ZnO (#108), -3% biaxial strain in the (110) plane by r²SCAN -> unit cell dimension a 6.392 Å, unit-cell edge length c 5.047 Å, volumetric mass density 5.250 g cm⁻³, mean nearest-neighbour (NN) spacing 1.888 Å, distance from oxygen to the closest atom in its first coordination shell 1.871 Å, largest O–ligand distance in the first coordination shell 2.006 Å; vs experimental value: unstrained ZnO (wurtzite, P63mc): density = 5.7 g/cm³ (300 K)
Cd3HgZn2Te6 (P3m1) by HSE -> unit cell dimension a 4.539 Å, unit-cell edge length c 22.33 Å, volumetric mass density 5.977 g cm⁻³, mean nearest-neighbour (NN) spacing 2.751 Å
ScIn (#123) by r²SCAN -> unit cell dimension a 3.240 Å, unit-cell edge length c 4.247 Å, volumetric mass density 5.952 g cm⁻³, mean nearest-neighbour (NN) spacing 3.124 Å, average distance d_avg from Sc to the 12 nearest atoms 3.162 Å
Hf4TiS6Se4 (#156), -1% uniaxial strain along [1-100] by r2SCAN+D3(BJ) -> unit cell dimension a 3.616 Å, unit-cell edge length c 29.92 Å, volumetric mass density 6.189 g cm⁻³, mean nearest-neighbour (NN) spacing 2.541 Å, distance from selenium to the closest atom in its first coordination shell 2.567 Å, largest Se–ligand distance in the first coordination shell 2.657 Å
Zn2Ga2O5 (#160), -3% biaxial strain in the (10-10) plane by HSE -> unit cell dimension a 3.247 Å, unit-cell edge length c 32.66 Å, volumetric mass density 6.059 g cm⁻³, mean nearest-neighbour (NN) spacing 1.927 Å, distance from oxygen to the closest atom in its first coordination shell 1.842 Å, largest O–ligand distance in the first coordination shell 2.164 Å
TaCr2Mn (#216), +1.2% biaxial strain in the (111) plane by r²SCAN -> unit cell dimension a 5.909 Å, volumetric mass density 10.95 g cm⁻³, mean nearest-neighbour (NN) spacing 2.510 Å, distance from chromium to the closest atom in its first coordination shell 2.500 Å, largest Cr–ligand distance in the first coordination shell 2.578 Å, out-of-plane strain normal to (111) -1.228 %
CuAu-ordered CuAlSe2, +0.8% uniaxial strain along [110] by HSE06+D3 -> unit cell dimension a 3.892 Å, unit-cell edge length c 5.703 Å, volumetric mass density 4.776 g cm⁻³, mean nearest-neighbour (NN) spacing 2.458 Å, distance from copper to the closest atom in its first coordination shell 2.458 Å, largest Cu–ligand distance in the first coordination shell 2.770 Å; vs experimental value: unstrained CuAlSe2 (chalcopyrite, I-42d): density = 4.7 g/cm³
CsNaMoCl6 (#149), +2.4% biaxial strain in the (0001) plane by r²SCAN -> unit cell dimension a 6.994 Å, unit-cell edge length c 7.418 Å, volumetric mass density 2.455 g cm⁻³, mean nearest-neighbour (NN) spacing 2.567 Å, distance from sodium to the closest atom in its first coordination shell 2.839 Å, largest Na–ligand distance in the first coordination shell 2.839 Å
Pd6Au2Zn3Cd (I4mm) by r²SCAN -> unit cell dimension a 4.181 Å, unit-cell edge length c 20.86 Å, volumetric mass density 12.21 g cm⁻³, mean nearest-neighbour (NN) spacing 2.663 Å
CoAlSi (#216) by r²SCAN -> unit cell dimension a 5.454 Å, volumetric mass density 4.667 g cm⁻³, mean nearest-neighbour (NN) spacing 2.362 Å
ilmenite-type MnNiO3 by HSE -> unit cell dimension a 4.884 Å, unit-cell edge length c 13.62 Å, volumetric mass density 5.725 g cm⁻³, mean nearest-neighbour (NN) spacing 1.897 Å, distance from manganese to the closest atom in its first coordination shell 1.873 Å, largest Mn–ligand distance in the first coordination shell 1.903 Å; vs experimental value: a = 4.905 Å (ilmenite, 298 K)
K2MnCl4Br2 (#139) by HSE -> unit cell dimension a 7.101 Å, unit-cell edge length c 10.12 Å, volumetric mass density 2.830 g cm⁻³, mean nearest-neighbour (NN) spacing 2.599 Å, distance from potassium to the closest atom in its first coordination shell 3.551 Å, largest K–ligand distance in the first coordination shell 3.571 Å
CoPt2Pd (#123) by r²SCAN -> unit cell dimension a 2.714 Å, unit-cell edge length c 7.718 Å, volumetric mass density 16.22 g cm⁻³, mean nearest-neighbour (NN) spacing 2.646 Å
Fr3CsPt2H4 (#38), -1.5% biaxial strain in the (100) plane by HSE -> unit cell dimension a 6.447 Å, cell parameter along the b axis 6.324 Å, unit-cell edge length c 13.47 Å, volumetric mass density 7.230 g cm⁻³, mean nearest-neighbour (NN) spacing 2.266 Å, distance from francium to the closest atom in its first coordination shell 3.166 Å
BaSnF6 (R-3m), -2% uniaxial strain along [11-20] by r²SCAN -> unit cell dimension a 7.538 Å, unit-cell edge length c 7.436 Å, volumetric mass density 5.116 g cm⁻³, mean nearest-neighbour (NN) spacing 2.066 Å, distance from tin to the closest atom in its first coordination shell 1.969 Å, largest Sn–ligand distance in the first coordination shell 1.972 Å
TaP (#109), -0.8% biaxial strain in the (001) plane by r²SCAN -> unit cell dimension a 3.295 Å, unit-cell edge length c 11.50 Å, volumetric mass density 11.27 g cm⁻³, mean nearest-neighbour (NN) spacing 2.522 Å, distance from phosphorus to the closest atom in its first coordination shell 2.522 Å, largest P–ligand distance in the first coordination shell 2.522 Å; vs experimental value: unstrained TaP (I41md): a = 3.317, c = 11.33 Å, density = 11.1 g/cm³
Y2ScCu3O6 (#12) by r²SCAN -> unit cell dimension a 5.934 Å, cell parameter along the b axis 10.28 Å, unit-cell edge length c 6.005 Å, volumetric mass density 4.893 g cm⁻³, mean nearest-neighbour (NN) spacing 1.916 Å, β (conventional cell) 109.2 deg
Sn2Ge3S2Se3 (#160), at 2 GPa by r²SCAN -> unit cell dimension a 3.938 Å, unit-cell edge length c 51.42 Å, volumetric mass density 5.455 g cm⁻³, mean nearest-neighbour (NN) spacing 2.670 Å, distance from sulfur to the closest atom in its first coordination shell 2.572 Å, largest S–ligand distance in the first coordination shell 2.947 Å
ordered GaAs0.5Sb0.5 (#8) by r²SCAN -> unit cell dimension a 13.82 Å, cell parameter along the b axis 4.175 Å, unit-cell edge length c 7.233 Å, volumetric mass density 5.435 g cm⁻³, mean nearest-neighbour (NN) spacing 2.507 Å, β (conventional cell) 100.0 deg
CdSiN2 (#122), -0.75% biaxial strain in the (001) plane by r²SCAN -> unit cell dimension a 4.776 Å, unit-cell edge length c 8.249 Å, volumetric mass density 5.949 g cm⁻³, mean nearest-neighbour (NN) spacing 1.878 Å, distance from nitrogen to the closest atom in its first coordination shell 1.745 Å, largest N–ligand distance in the first coordination shell 1.745 Å
Cu3Ir4Ge2 (#164) by r²SCAN -> unit cell dimension a 4.164 Å, unit-cell edge length c 7.946 Å, volumetric mass density 15.38 g cm⁻³, mean nearest-neighbour (NN) spacing 2.503 Å
PtAg3 (#221) by r²SCAN -> unit cell dimension a 4.051 Å, volumetric mass density 12.95 g cm⁻³, mean nearest-neighbour (NN) spacing 2.865 Å, distance from platinum to the closest atom in its first coordination shell 2.865 Å, largest Pt–ligand distance in the first coordination shell 2.865 Å
Cd3Zn3S2Te4 (#156) by r²SCAN -> unit cell dimension a 4.305 Å, unit-cell edge length c 21.38 Å, volumetric mass density 5.362 g cm⁻³, mean nearest-neighbour (NN) spacing 2.581 Å
BaPb2Te3 (Immm) by HSE -> unit cell dimension a 4.724 Å, cell parameter along the b axis 6.713 Å, unit-cell edge length c 14.27 Å, volumetric mass density 6.860 g cm⁻³, mean nearest-neighbour (NN) spacing 3.280 Å, average distance d_avg from Ba to the 6 nearest atoms 3.433 Å
Cu2ZnO4 (I41/amd) by r²SCAN -> unit cell dimension a 5.404 Å, volumetric mass density 5.571 g cm⁻³, mean nearest-neighbour (NN) spacing 1.846 Å
TiCu3 (#59), -1% uniaxial strain along [100] by r²SCAN -> unit cell dimension a 4.228 Å, cell parameter along the b axis 5.406 Å, unit-cell edge length c 4.388 Å, volumetric mass density 7.899 g cm⁻³, mean nearest-neighbour (NN) spacing 2.520 Å, distance from titanium to the closest atom in its first coordination shell 2.560 Å
Cs3CuF6 (P-1), at 4 GPa by HSE -> unit cell dimension a 6.336 Å, cell parameter along the b axis 6.359 Å, unit-cell edge length c 6.459 Å, volumetric mass density 5.050 g cm⁻³, mean nearest-neighbour (NN) spacing 2.180 Å, distance from cesium to the closest atom in its first coordination shell 2.731 Å
Ga2BAs3 (#156) by GGA-PBEsol -> unit cell dimension a 3.797 Å, unit-cell edge length c 9.415 Å, volumetric mass density 5.296 g cm⁻³, mean nearest-neighbour (NN) spacing 2.259 Å
YNb2Al4 (#139) by r²SCAN -> unit cell dimension a 6.888 Å, unit-cell edge length c 5.468 Å, volumetric mass density 4.898 g cm⁻³, mean nearest-neighbour (NN) spacing 2.735 Å
Hf2TiCoV4Ge4 (#38), at 15 GPa by r²SCAN -> unit cell dimension a 5.003 Å, cell parameter along the b axis 5.004 Å, unit-cell edge length c 13.69 Å, volumetric mass density 9.286 g cm⁻³, mean nearest-neighbour (NN) spacing 2.519 Å, distance from hafnium to the closest atom in its first coordination shell 2.553 Å
F (#69) by HSE06+D3 (remark: doubtful: two programs disagree under rVV10) -> unit cell dimension a 3.285 Å, cell parameter along the b axis 5.294 Å, unit-cell edge length c 7.331 Å, mean nearest-neighbour (NN) spacing 1.389 Å, distance from fluorine to the closest atom in its first coordination shell 1.389 Å, largest F–ligand distance in the first coordination shell 1.389 Å
BaSrCu (#107) by r²SCAN -> unit cell dimension a 3.917 Å, unit-cell edge length c 14.69 Å, volumetric mass density 4.250 g cm⁻³, mean nearest-neighbour (NN) spacing 3.308 Å